HSE predicts that Ba2SrF6 in Immm has a theoretical minimum direct band gap of 8.77 eV and a theoretical band gap including spin-orbit coupling of 8.73 eV. HSE predicts that Er2WO6 in P2/c (remark: 4f levels left out) has a theoretical minimum direct band gap of 4.84 eV, a theoretical band gap including spin-orbit coupling of 4.76 eV and a theoretical direct band gap with SOC of 4.76 eV. HSE predicts that RbCeF5 in C2/c has a theoretical minimum direct band gap of 4.74 eV, a theoretical band gap including spin-orbit coupling of 4.61 eV and a theoretical direct band gap with SOC of 4.62 eV. HSE predicts that TlPbSeI in R3m has a theoretical minimum direct band gap of 1.58 eV, a theoretical band gap including spin-orbit coupling of 0.89 eV and a theoretical direct band gap with SOC of 1.06 eV. HSE predicts that Sr2Ca2SbAsO in I4mm has a theoretical minimum direct band gap of 1.62 eV, a theoretical band gap including spin-orbit coupling of 1.40 eV and a theoretical direct band gap with SOC of 1.44 eV. HSE gives Ag3SbI2F6 in C2/m a theoretical minimum direct band gap of 2.86 eV, a theoretical band gap including spin-orbit coupling of 2.81 eV and a theoretical direct band gap with SOC of 2.83 eV. HSE gives CuAl5Te8 in C2 a theoretical minimum direct band gap of 1.64 eV, a theoretical band gap including spin-orbit coupling of 1.46 eV and a theoretical direct band gap with SOC of 1.46 eV. HSE predicts that SrCu(CO3)2 in P-1 has a theoretical minimum direct band gap of 4.21 eV. HSE gives zinc metastannate (ZnSnO3) in R-3c a theoretical minimum direct band gap of 3.15 eV, a theoretical band gap including spin-orbit coupling of 3.15 eV and a theoretical direct band gap with SOC of 3.15 eV. When ZnSnO3 (R-3) is measured, the optical gap is 3.7 eV (at an unstated temperature, by optical absorption). HSE predicts that Mg9Si5 in R32 has a theoretical minimum direct band gap of 0.52 eV, a theoretical band gap including spin-orbit coupling of 0.28 eV and a theoretical direct band gap with SOC of 0.51 eV. HSE gives K2AcUS4 in P2/m a theoretical minimum direct band gap of 1.02 eV. HSE gives RbPbLaBr6 in P-31c a theoretical minimum direct band gap of 5.12 eV, a theoretical band gap including spin-orbit coupling of 4.23 eV and a theoretical direct band gap with SOC of 4.23 eV.